## ZrNbC2 (space group R-3m), compare: elements
PBEsol results
PBEsol equilibrium volume: 11.79 Å³/atom
E_f (PBEsol): -0.797 eV per atom

## Ba₂Pd₅Au₁₂ (space group R3̄m), compare: mixture
PBEsol results
PBEsol equilibrium volume: 18.90 Å³/atom
E_f (PBEsol): -0.327 eV per atom

## dilead trioxide (space group P2₁/c), compare: mixture
PBEsol results
PBEsol equilibrium volume: 15.43 Å³/atom
E_f (PBEsol): -1.000 eV per atom
expt.: volume 15.28 Å³/atom (diffraction), formation enthalpy -491.7 kJ/mol (298 K)

## Zr₃V₃C (space group Fd3̄m), compare: mixture
PBEsol results
PBEsol equilibrium volume: 15.78 Å³/atom
E_f (PBEsol): -0.223 eV per atom
largest atomic magnetic moment calculated with the PBEsol functional: 0.00 μB